Simulation summary

Sb2Te3 in R-3m, -3% biaxial strain in the (0001) plane / PBE+D3(BJ) / strain normal to the (0001) plane: 3.220 %
monoclinic CrFeB₈ in C2/m, no. 12 / PET-OMat-S (machine-learned potential) / energy of formation: -0.2 eV/atom
Li4CaZnSn2 in R-3m / DFT (PBE) / density of states within about 0.2 eV of the Fermi level: 0.310 states/eV per atom
chalcopyrite silver gallium telluride / MACE-MPA-0 (machine-learned potential) / volume: 32 Å³/atom; vs expt.: volume = 29.51 Å³/atom (diffraction)
trigonal HfSi₄C₅ in P3m1, no. 156 / PET-OMat-S (machine-learned potential) / elastic constant C11: 388.3 GPa / elastic constant C12: 100.9 GPa / elastic constant C13: 61.45 GPa / elastic constant C33: 458.5 GPa / elastic constant C44: -29.34 GPa
cubic zinc fluoride in Fm-3m, no. 225 / HSE06 hybrid DFT / computed band gap: 5.6 eV; vs expt.: ZnF2 (P42/mnm): band gap = 7.0 eV
rhombohedral Ga₈P₇As in R3, no. 146, (0001)-plane biaxial strain: -2% / DFT (PBEsol) / volume: 18 Å³/atom
trigonal InY₃Al₂N₆ in P3m1, no. 156 / HSE06 hybrid DFT / computed band gap: 2.2 eV
Mg5ZnS6 in C2/m, +2% uniaxial strain along [100] / r2SCAN meta-GGA / mean electron mass: 0.42 m_e
monoclinic MgCdZn₂Se₄ in Pm, no. 6 / DFT (PBE) / volume: 26 Å³/atom
monoclinic GeSiO₄ in P2₁, no. 4, at 8 gigapascals / r2SCAN meta-GGA / computed band gap: 5.2 eV
BiSbTe₃, sheet / PBEsol+D3 / ionization energy: 5.1 eV